{"compound": "KAg2SbS3", "space_group": "P-1", "method": "r2SCAN0", "cell length a [angstrom]": 6.808, "unit-cell edge length b [angstrom]": 9.411, "unit-cell edge length c [angstrom]": 11.027, "unit-cell parameter α [°]": 91.30, "angle between the a and c axes [°]": 92.74, "angle between the a and b axes [°]": 90.17}
{"compound": "CsCl-type ScIr", "method": "DFT-LDA", "cell length a [angstrom]": 3.162, "observed": "a = 3.205 Å (CsCl type)"}
{"compound": "LaRu4Sb12", "space_group": "Im-3", "method": "rVV10", "cell length a [angstrom]": 9.501, "observed": "a = 9.278 Å (filled skutterudite)"}
{"compound": "thorianite (ThO2)", "method": "HSE06 hybrid DFT", "cell length a [angstrom]": 5.585, "observed": "a = 5.6 Å (fluorite, 298 K)"}
{"compound": "AuCd-type MoPt", "method": "RPBE", "cell length a [angstrom]": 4.521, "unit-cell edge length b [angstrom]": 2.762, "unit-cell edge length c [angstrom]": 4.994, "observed": "a = 4.475, b = 2.729, c = 4.914 Å (on the paper's own axes)"}
{"compound": "Th3Si2", "space_group": "P4/mbm", "method": "r2SCAN meta-GGA", "cell length a [angstrom]": 7.856, "unit-cell edge length c [angstrom]": 4.167, "observed": "a = 7.835, c = 4.154 Å (diffraction)"}
{"compound": "full-Heusler Co2TiGa", "method": "revPBE", "cell length a [angstrom]": 5.870, "observed": "a = 5.848 Å (diffraction)"}
{"compound": "jeppeite (K2Ti6O13)", "method": "r2SCAN+D4", "cell length a [angstrom]": 15.577, "unit-cell edge length b [angstrom]": 3.779, "unit-cell edge length c [angstrom]": 9.122, "angle between the a and c axes [°]": 99.75}
{"compound": "Rb5Li6B11O22", "space_group": "C2", "method": "rVV10", "cell length a [angstrom]": 11.662, "unit-cell edge length b [angstrom]": 7.151, "unit-cell edge length c [angstrom]": 13.747, "angle between the a and c axes [°]": 106.60}
{"compound": "C15 LuIr2", "method": "RPBE", "cell length a [angstrom]": 7.559, "observed": "a = 7.46 Å (diffraction)"}
{"compound": "orthorhombic Bi2Ga4O9", "space_group": "Pbam, no. 55", "method": "PBE0", "cell length a [angstrom]": 7.987, "unit-cell edge length b [angstrom]": 8.318, "unit-cell edge length c [angstrom]": 5.912, "observed": "a = 7.93, b = 8.305, c = 5.898 Å (300 K, diffraction, on the paper's own axes)"}
{"compound": "antifluorite Na2S", "space_group": "Fm-3m", "method": "r2SCAN-L", "cell length a [angstrom]": 6.466, "observed": "a = 6.537 Å (anti-fluorite, 298 K)"}
{"compound": "MnP-type PdGe", "method": "r2SCAN meta-GGA", "cell length a [angstrom]": 5.783, "unit-cell edge length b [angstrom]": 3.562, "unit-cell edge length c [angstrom]": 6.268, "observed": "a = 5.782, b = 3.481, c = 6.259 Å (diffraction, on the paper's own axes)"}
{"compound": "Nowotny–Juza LiCdP", "method": "AM05", "cell length a [angstrom]": 6.042, "observed": "a = 6.089 Å (powder X-ray diffraction)"}
{"compound": "rhombohedral NaInSe2", "space_group": "R-3m, no. 166", "method": "B3LYP", "cell length a [angstrom]": 4.068, "unit-cell edge length c [angstrom]": 21.183, "observed": "a = 3.972, c = 20.89 Å (powder, X-ray diffraction)"}
{"compound": "hexagonal perovskite Ba5Ta4O15", "method": "revPBE+D3", "cell length a [angstrom]": 5.809, "unit-cell edge length c [angstrom]": 11.854, "observed": "a = 5.79, c = 11.802 Å (powder XRD)"}